Calculated properties

Ba₂STe in R3̄m, -1.5% biaxial strain parallel to (0001) by PBEsol+D3 -> volume 35.4 A^3/atom
SiO2 in C2/c, +1.6% biaxial strain in the (010) plane by DFT-PBE -> volume 16.1 A^3/atom; vs lab value: unstrained SiO2 (C2/c): volume = 17.22 Å³/atom (diffraction)
AlBN2 in Pmm2, at 6 GPa by rVV10 -> volume 10.0 A^3/atom
CuAgO in Cmcm, -1.5% biaxial strain parallel to (100) by PET-OMat-S (machine-learned potential) -> volume 13.9 A^3/atom
rock-salt YbTe by DFT-PBE (remark: doubtful) -> volume 32.0 A^3/atom; vs lab value: volume = 32.25 Å³/atom (diffraction)
Ta in Im3̄m by DFT-r2SCAN -> volume 18.1 A^3/atom; vs lab value: volume = 18.06 Å³/atom (diffraction)
CuAgBr₂ in P3m1, +1% biaxial strain parallel to (0001) by PET-OMat-S (machine-learned potential) -> volume 27.0 A^3/atom
GaCa₆N₅ in P6₃/mcm by DFT-PBE -> volume 17.6 A^3/atom
BeCa₃F₈ in Cmmm by AM05 -> volume 12.2 A^3/atom
CuZr in Pm-3m by DFT-PBE -> volume 17.5 A^3/atom
SC16 CuBr by DFT-PBE -> volume 21.2 A^3/atom; vs lab value: CuBr (F-43m): volume = 23.09 Å³/atom (diffraction)
SiSn in Pmma, -2.4% biaxial strain parallel to (001) by DFT (LDA) -> volume 24.9 A^3/atom
Co₆NbTa in P4/mmm, -2.4% biaxial strain parallel to (100) by DFT-PBE -> volume 11.7 A^3/atom
SnCu₄Mg in F4̄3m, under 8 GPa by DFT-PBEsol -> volume 13.4 A^3/atom
TaP in I4₁md by DFT-r2SCAN -> volume 15.8 A^3/atom
W3MoIr2Cu2 in Pm, +1.5% biaxial strain in the (010) plane by DFT-r2SCAN -> volume 14.7 A^3/atom